First-principles data

- orthorhombic ordered Cd0.2Hg0.8S0.2Se0.8 [No. 44]: HSE12s theoretical minimum direct band gap 0.309 eV
- HfSnPtSe6 [R3], sheet, 1 layer: r²SCAN+D3(BJ) theoretical minimum direct band gap 1.591 eV
- orthorhombic ordered ZnS0.6Se0.4(100) surface [No. 44], 7.7 Å thick film: HSE06 hybrid DFT theoretical minimum direct band gap 3.368 eV
- tetragonal ordered In0.4Ga0.2Al0.4Sb(100) surface [No. 119], 8.9 Å thick film: r2SCAN meta-GGA theoretical minimum direct band gap 0.850 eV
- rhombohedral ordered Ga0.6Al0.4P0.2Sb0.8(11-20) surface [No. 160], 8.5 Å thick film: HISS+SOC theoretical minimum direct band gap 1.843 eV
- In6PSb5 [C2], (100) surface, 13.6 Å film: HSE06 hybrid DFT theoretical minimum direct band gap 1.025 eV
- tetragonal ordered HgS0.4Te0.6(100) surface [No. 119], 8.9 Å thick film: HSE06 hybrid DFT (remark: doubtful: the cells may differ in a second way, such as a distortion that only some of them made, so their differences needn't come from the stated change) theoretical minimum direct band gap 1.081 eV
- monoclinic ordered Hg0.25Zn0.75Te(010) surface [No. 8], 8.7 Å thick film: BEEF-vdW theoretical minimum direct band gap 1.362 eV
- Cs2CaCdI6 [P-3m1], (10-10) surface, 7.1 Å film: HSE06 hybrid DFT theoretical minimum direct band gap 3.711 eV
- In3GaAs4 [P3m1], (11-20) surface, 8.4 Å film: HISS+SOC theoretical minimum direct band gap 1.935 eV [lab value: bulk In0.75Ga0.25As (alloy, F-43m): band gap 0.57 eV (12 K, band-to-band photoluminescence peak)]
- orthorhombic SrTeO4(100) surface [No. 60], 8.4 Å thick film: HSE06 hybrid DFT theoretical minimum direct band gap 3.233 eV
- monoclinic Pb4SnSe4Te(010) surface [No. 8], 4.3 Å thick film: DFT-LDA theoretical minimum direct band gap 1.284 eV [lab value: bulk Pb4SnSe4Te (alloy, Fm-3m): band gap 0.14 eV (300 K, handbook value)]
- Zr2Pt2AlBi [I-42d], (110) surface, 11.2 Å film: HISS+SOC (remark: doubtful: the gap is so narrow that the bands may be crossed or inverted) theoretical minimum direct band gap 0.223 eV
- triclinic YPSe4 [No. 2], sheet, 1-layer slab: HISS theoretical minimum direct band gap 2.862 eV, hole effective mass (harmonic mean over directions) 1.194 m0
- monoclinic AgAs2 (silver arsenide) [No. 14]: HSE06 hybrid DFT theoretical minimum direct band gap 1.216 eV
- hexagonal BaTlSb (barium thallium antimonide) [No. 186], (11-20)-oriented surface, 9.7 Å thick film: HSE06 hybrid DFT theoretical minimum direct band gap 1.223 eV